half-Heusler ZrCoSb (F-43m), Sn substituting for Sb, 1 in 8 | DFT-PBEsol | computed max. energy gap near EF 0.977 eV | computed electronic gap between occupied and empty levels 0.000 eV
monoclinic PtCu3 (P2/m) | DFT (LDA) | enthalpy of formation -0.08 eV per atom [experimental value: PtCu3 (Pm-3m): formation enthalpy -43.19 kJ/mol, or -0.1119 eV/atom (powder, direct synthesis calorimetry)]